How well do first-principles methods describe Cs3Pb2P7O21 (P-1)?

Volume: calculated: r2SCAN 16.44 Å³/atom | measured: 16.29 Å³/atom (diffraction)